Computed values

monoclinic Pb2TeO5 [C2/c, monoclinic]
functional: DD-r2SCANH with spin-orbit coupling
computed E_gap: 3.8 eV

cubic potassium metaantimonate [Fd-3m, cubic]
functional: HSE06
computed E_gap: 3.2 eV

AgZn2BO4 [I-42m]
functional: DD-RSH-CAM with spin-orbit coupling
computed E_gap: 3.3 eV

monoclinic barium tin phosphide Ba3Sn2P4 [P21/c, monoclinic]
functional: HSE06
computed E_gap: 1.4 eV

tetragonal magnesium hafnium nitride MgHfN2 [I41/amd, tetragonal]
functional: DD-r2SCANH with spin-orbit coupling
computed E_gap: 2.0 eV

orthorhombic potassium silver sulfide KAgS [Pnma, orthorhombic]
functional: HSE06
computed E_gap: 3.2 eV

orthorhombic calcium palladium arsenide Ca3PdAs2 [Pnma, orthorhombic]
functional: HSE06
computed E_gap: 0.7 eV

rhombohedral barium nickel oxide Ba3NiO4 [R-3c, rhombohedral]
functional: HSE06
computed E_gap: 3.6 eV

rhombohedral AlGeSe3 [R-3, rhombohedral]
functional: HSE06
computed E_gap: 2.1 eV

tetragonal CdNa2GeS4 [I-4, tetragonal]
functional: HSE06
computed E_gap: 3.4 eV

Hf8C5 [R-3m]
functional: r2SCAN
computed E_gap: 0.0 eV

tetragonal barium lanthanum zinc oxide BaLa2ZnO5 [I4/mcm, tetragonal]
functional: HSE06
computed E_gap: 4.7 eV
experiment: optical gap 4.7 eV (roughly, from a Tauc plot for an indirect gap, at an unstated temperature, by diffuse reflectance, on a powder)